First-principles data

Compound & Space group & System & Method & Remark & Result & lab value \\
\hline
TlCl & Fm-3m & - & DFT (LDA) & - & calculated bandgap 2.3 eV & TlCl (CsCl structure, Pm-3m): band gap = 3.25 eV (4.2 K, indirect, X6+ to R6-) \\
trigonal Sc$_2$GaAlN$_4$ & P3m1 & - & PET-OMAD-S+D3(BJ) (machine-learned potential) & without LO-TO splitting & maximum zone-center phonon frequency (no LO-TO splitting) 748 cm^-1 & - \\
orthorhombic MgSb$_2$O$_6$ & Cmmm & - & PBE+D3(BJ) & - & calculated direct band gap 0.398 eV & MgSb2O6 (P42/mnm): optical gap = 4.3 eV (powder, optical) \\
tetragonal BaSrTi$_2$O$_6$ & I4mm & [001]–[100] shear strain: +3% & DFT-PBEsol & doubtful & harmonic mean of the directional hole effective masses 1.269 m_0 & - \\
tetragonal K$_2$Ca$_2$AsBi & P4mm & - & DFT (LDA) & - & incompressibility 22 GPa & - \\
tetragonal Ta$_5$Ti$_2$Ru$_7$ & P4/mmm & -0.75% equibiaxial strain in (001) & PET-OMat-S (machine-learned potential) & - & volume 16 Å³/atom & - \\
WN & P63mc & - & r2SCAN+SOC & - & electronic density of states near the Fermi level (within about 0.2 eV) 0.657 states/eV per atom; ⟨v$_F$⟩ 3.845 10⁵ m/s & - \\
gamma-Zn$_3$P$_2$O$_8$ & P2$_1$/c & - & DFT (LDA) & - & volume 12 Å³/atom & Zn3P2O8 (C2/c): volume = 12.80 Å³/atom (diffraction) \\
Mn4Pd2AlBi & Cm & - & DFT-PBEsol & not the ground state & net magnetic moment μ 1.7 μB/atom & - \\
orthorhombic BaPbPBr & Pmm2 & - & WC & - & calculated direct band gap 0.988 eV & - \\
Nb4MnC2S4 & P2/m & +2% uniaxial strain along [100] & DFT-PBEsol & - & electronic density of states near the Fermi level (within about 0.4 eV) 0.451 states/eV per atom; spin polarization near E$_F$ -13.54 %; highest spin magnetic moment among all atomic sites 1.638 Bohr magnetons; E(ε) − E(0) 3.972 meV atom⁻¹; axial stress under uniaxial loading (tensile positive) 4.784 GPa & - \\
hexagonal TiSe & P6$_3$/mmc & - & DFT-PBEsol & - & lattice parameter a 3.358 Å; length of lattice vector c 6.754 Å; ρ$_{calc}$ 6.388 g/cm3; mean NN distance 2.571 Å; shortest Ti–neighbor distance in the first coordination shell 2.571 Å; distance from titanium to the furthest atom in its first coordination sphere 2.571 Å & a = 3.566, c = 6.233 Å (hexagonal) \\
monoclinic LaScO$_3$ & C2/m & -1% equibiaxial strain in (100) & MACE-MPA-0 (machine-learned potential) & - & volume 16 Å³/atom & unstrained LaScO3 (Pnma): volume = 13.31 Å³/atom (diffraction) \\
tetragonal GdLiAl$_3$ & I4mm & - & PW91 & doubtful & electronic density of states near the Fermi level (within about 0.2 eV) 0.255 states/eV per atom; spin polarization near E$_F$ -19.90 % & - \\
orthorhombic K$_2$PtSeS & Pmmm & -2.4% equibiaxial strain in (001) & GW (G0W0@PBE) & - & calculated direct band gap 2.996 eV & - \\
rhombohedral SrSnS$_3$ & R3m & at p = 4.5 GPa & rev-vdW-DF2 & - & lattice parameter a 3.963 Å; length of lattice vector c 24.76 Å; ρ$_{calc}$ 4.474 g/cm3; mean NN distance 2.713 Å; shortest Sr–neighbor distance in the first coordination shell 2.780 Å; distance from strontium to the furthest atom in its first coordination sphere 3.008 Å & - \\